Calculated properties

## Mo2Se3Te in P2/m, monoclinic
r²SCAN+D3(BJ) results
calculated band gap: 0.8 eV
lab value: Mo2Se3Te (alloy, P63/mmc): optical gap = 1.42 eV (1 layer, photoluminescence peak)

## RuB2, (100) film, about 10 Å thick, with Fe for the outermost Ru
HSE06 results
calculated band gap: 0.0 eV

## (11-20) Co2NiSi3 surface in P-3m1, trigonal, film thickness 7.8 Å
HSE06 results
calculated band gap: 0.0 eV

## (0 1 0) In3GaPAs3 surface in Cm, monoclinic, film thickness 10.5 Å
HSEsol results
calculated band gap: 1.4 eV

## CsBr3 in Pnma, (010) surface, 13.1 Å film
PBEsol results
calculated band gap: 2.2 eV

## (1 0 0) BaMnFeAs2 surface in I-4m2, tetragonal, film thickness 3.9 Å
HSE06 results
calculated band gap: 0.0 eV

## Zr4TaNbSi4 in P4/m, tetragonal
HSE06 results
calculated band gap: 0.0 eV

## (1 0 0) CaCu2As2 surface in P4/nmm, tetragonal, film thickness 8.2 Å
HSE06 results
calculated band gap: 0.0 eV